rhombohedral elemental bismuth, Rh on a lattice site (Rh_{Bi}), 1 in every 32 substituted | r2SCAN+SOC (remark: doubtful) | density of states within about 0.4 eV of the Fermi energy 0.347 states/eV per atom
TlCr5S8 [C2/m] | r2SCAN+rVV10 (remark: not the ground state) | computed maximum gap around the Fermi energy 0.798 eV | computed energy separation between the highest filled and lowest empty states 0.798 eV
TaWS2Se2 [R3m], neutral S vacancy (V_{S}) (next to 3 W), supercell of 24 atoms | r2SCAN+rVV10 | mean outward NN displacement Δr around the defect -0.033 Å | max. displacement of host atoms 0.062 Å
Ga3AlBAs5 [Cm], Fe substituting for Ga (site 2 of 3), 1 in 15 | sX-LDA | total magnetization of the cell 3 μ_B | largest local spin magnetic moment μ_spin 3.773 μ_B
rock-salt GaTe [Fm-3m] | rMS-RPBEl | density of states within about 0.4 eV of the Fermi energy 0.365 states/eV per atom
UFe2B6 [Immm], substitutional Ni on the Fe site (Ni_{Fe}), 16.7% Ni-doped | r2SCAN | density of states within about 0.4 eV of the Fermi energy 0.527 states/eV per atom | spin polarization around the Fermi energy 28.88 % | total magnetization of the cell 8.384 μ_B | largest local spin magnetic moment μ_spin 1.703 μ_B
Cd4SSe3 [Amm2], neutral Cd vacancy (V_{Cd}) (next to 4 Se), supercell of 32 atoms | r2SCAN | mean outward NN displacement Δr around the defect -0.193 Å | max. displacement of host atoms 0.216 Å
Ti3Ir3Si2Ge [P-6] | MS-PBEl (remark: doubtful: it includes the strain energy of another functional's geometry) | formation enthalpy -0.92 eV per atom
CaCu2GeS4 [I-42m] | SG4 | computed bandgap energy 1.19 eV
Li3As [P63/mmc], (0001) surface, 3.9 Å film | PBEsol+D3(BJ) | E_vac − E_VBM 2.46 eV
AgZnGa, thin film exposing the (11-20) face, t ≈ 9 Å, outermost Ag atoms replaced with Li | HSE06 | density of states within about 0.2 eV of the Fermi energy 0.263 states/eV per atom
BaPb4Se5 [Immm] | PBEsol | Hill shear modulus 24.53 GPa | Young's modulus (Voigt–Reuss–Hill average) 63.28 GPa | isotropic Poisson ratio (VRH) 0.290 | vL (polycrystal) 3.302 km/s | speed of sound (shear waves, polycrystal) 1.797 km/s
LiFePb2O6 [R3] | SCAN (remark: doubtful: the run may have ended in a false, metastable or unconverged electronic or spin state) | density of states within about 0.4 eV of the Fermi energy 0.204 states/eV per atom | spin polarization around the Fermi energy -70.50 % | largest local spin magnetic moment μ_spin 1.232 μ_B
AsP [C2/m], atomically thin sheet, 2 layers thick | vdW-DF | E_vac − E_CBM 4.06 eV
FrLuS2 [P6_3/mmc], (11-20)-oriented surface, thickness t = 7.9 Å | r2SCAN | E_vac − E_CBM 1.46 eV
cubic CaSiO3 perovskite [Pm-3m] | LDA | cell volume per atom 8.9 Å3/atom [observed: CaSiO3 (P-1): volume 12.56 Å³/atom (diffraction)]
Zn8S6TeSe [Pm] | B1WC (remark: doubtful: it includes the strain energy of another functional's geometry) | ΔE_mix vs. R3m Zn4S3Te and R3m Zn4S3Se 1.393 meV atom⁻¹
Sc2AsTe [R-3m], (10-10) surface, 11.3 Å film | r2SCAN | electron work function 3.56 eV
Cs4CuBr3 [Cmmm] | PBEsol | density ρ 3.709 g/cm^3 | nearest-neighbor distance averaged over all atoms 3.597 Å | a 10.22 Å | cell length b 14.40 Å | unit-cell edge length c 5.080 Å | average distance between Cs and its 6 nearest neighbours 3.602 Å
LaPd2Rh2Hg [Imm2] | BEEF-vdW | formation enthalpy -0.42 eV per atom
Pb5Se2Te3 [Immm], (100) surface, 6.7 Å film | r2SCAN+rVV10 (remark: doubtful: the cells may differ in a second way, such as a distortion that only some of them made, so their differences needn't come from the stated change) | E_vac − E_CBM 4.20 eV
NbRhCoGa [F-43m], (110) surface, 10.7 Å film | r2SCAN | density of states within about 0.2 eV of the Fermi energy 0.409 states/eV per atom | spin polarization around the Fermi energy 19.34 % | largest local spin magnetic moment μ_spin 1.563 μ_B
Ni6SnTe2 [I4mm], (100)-oriented surface, thickness t = 5.6 Å | PBEsol | density of states within about 0.2 eV of the Fermi energy 0.872 states/eV per atom
InGa2N2As [Imm2] | vdW-DF3-opt2 | cell volume per atom 16.2 Å3/atom
Co2ZnSi [P4/mmm], (110) surface, 15.2 Å film | LDA (remark: doubtful: it includes the strain energy of another functional's geometry) | γ_surf 2.31 J/m^2
SrZnSn2 [P2_1/m] | HISS | computed bandgap energy 0.00 eV
In3Ga4PAs6 [P1], neutral Ga vacancy (V_{Ga}) (site 4 of 4), 28-site supercell, all Δμ = 0 relative to the elemental phases | r2SCAN | energy of formation 3.66 eV
dilanthanum triselenide [P2_1/m], substitutional As on the Se site (As_{Se}) (4-fold site), 1 in every 24 substituted | PBEsol | substitutional energy 2.39 eV
FeIr3Zn2 [Cmmm] | PBEsol+DMFT | maximum long-time d-shell magnetic moment in the paramagnetic phase 2.715 μ_B | largest instantaneous d-electron local moment 2.918 μ_B
In5Sn2 [C2/m], (001)-oriented surface, thickness t = 7.4 Å | PBEsol | nearest-neighbor distance averaged over all atoms 3.126 Å | film thickness (nucleus to nucleus) 6.091 Å | minimum nearest-neighbour distance 3.110 Å
Sc2TaV5Ru8 [I4/mmm] | PBEsol | bulk elastic modulus 241 GPa
VWCr2 [Fm-3m], (110) surface, 4.2 Å film | r2SCAN | density of states within about 0.2 eV of the Fermi energy 1.532 states/eV per atom